{"compound": "AuCu3Hg4", "space_group": "P4/mmm", "method": "LDA (VWN)", "density of states within about 0.2 eV of the Fermi level [states/eV per atom]": 0.288}
{"compound": "HSY", "space_group": "P6_3/mmc", "method": "GGA-PBEsol", "volume [Å³ per atom]": 15}
{"compound": "SSe2TeZn4", "space_group": "I-42m", "system": "uniaxial strain ε = -2% along [001]", "method": "r2SCAN+rVV10+SOC", "volume [Å³ per atom]": 23}
{"compound": "Se4SnZn2", "space_group": "I-4", "system": "at a pressure of 1.5 GPa", "method": "GGA-PBEsol", "volume [Å³ per atom]": 24}
{"compound": "AuBa2P", "space_group": "R-3m", "method": "GGA-PBEsol", "bulk modulus [GPa]": 30}
{"compound": "zinc-blende Sn0.5Ge0.5", "method": "mBEEF", "density of states within about 0.2 eV of the Fermi level [states/eV per atom]": 0.015}
{"compound": "BeC2", "space_group": "P42/mnm", "method": "evGW@r2SCAN", "calculated smallest direct gap [eV]": 3.910}
{"compound": "Ca2FeO3", "space_group": "P-3m1", "method": "HSE", "lattice constant a [Å]": 3.301, "lattice constant c [Å]": 7.859, "density [g/cm³]": 4.121, "mean distance to the nearest neighbour [Å]": 2.290}
{"compound": "Al3As2Sb", "space_group": "P31m", "method": "r²SCAN", "hole mass (harmonic mean over directions) [m_e]": 0.288}
{"compound": "Cl2I4SnZr", "space_group": "P-1", "method": "PET-OMAD-S (machine-learned potential)", "formation energy [eV per atom]": -1.1}
{"compound": "BiGaS", "space_group": "C2/m", "method": "r2SCAN+D3(BJ)", "volume [Å³ per atom]": 27}
{"compound": "MgFeNi2C", "space_group": "P4/mmm", "method": "OFR2", "density of states within about 0.2 eV of the Fermi level [states/eV per atom]": 0.717, "spin polarisation near the Fermi level [%]": 27.54, "largest spin moment on one atom [μB]": 1.755}
{"compound": "ordered In0.5Ga0.5Sb", "space_group": "Cm", "observed": "In0.5Ga0.5Sb (alloy, F-43m): band gap = 0.43 eV", "method": "HSE", "calculated band gap [eV]": 0.3}
{"compound": "Au2SrYZn2", "space_group": "C2/m", "method": "HSE", "volume [Å³ per atom]": 23}
{"compound": "KIrS2", "space_group": "R3m", "system": "+3% uniaxial strain along [0001], other dimensions held", "method": "HSE", "calculated band gap [eV]": 2.3}
{"compound": "AsCu3S4", "space_group": "P-43m", "system": "(111)-plane biaxial strain: +1%", "observed": "unstrained AsCu3S4 (Pmn21): smallest direct gap = 1.44 eV (optical and photocurrent spectra)", "method": "HSE", "remark": "doubtful", "calculated smallest direct gap [eV]": 0.831}